First-principles data

triclinic NiFe2SiO6 (P-1, triclinic) was studied in r²SCAN+U, where its largest atomic moment equals 3.91 μB and its lead of parallel spins over the best other order equals -131 meV per magnetic atom.
tetragonal Mn2FeGa (I-4m2, tetragonal) was studied in r²SCAN, where its largest atomic moment equals 3.68 μB, its magnetisation equals 0.22 T and its size of the spin polarisation at Fermi level equals 42 %. As measured, Mn2FeGa (tetragonal Heusler (D0_22-type), I4/mmm) has a saturation moment per atom of 0.1775 μB (5 K, magnetometry).
Within r²SCAN, orthorhombic CrB (Cmcm, orthorhombic) is found to have a largest atomic moment of 0.59 μB, a magnetisation of 0.00 T, a size of the spin polarisation at Fermi level of 0.00 % and a lead of parallel spins over the best other order of -7.7 meV per magnetic atom.
Within r²SCAN, hexagonal ZrMn2Be3 (P6/mmm, hexagonal) is found to have a largest atomic moment of 3.06 μB, a magnetisation of 0.00 T, a size of the spin polarisation at Fermi level of 0.00 % and a lead of parallel spins over the best other order of -138 meV per magnetic atom.